Formula  System  Functional  Volume [Å³/atom]  experiment
β-NbNO  +3% biaxial strain parallel to (001)  MACE-MPA-0 (machine-learned potential)  12  unstrained NbNO (P21/c): volume = 10.65 Å³/atom (diffraction)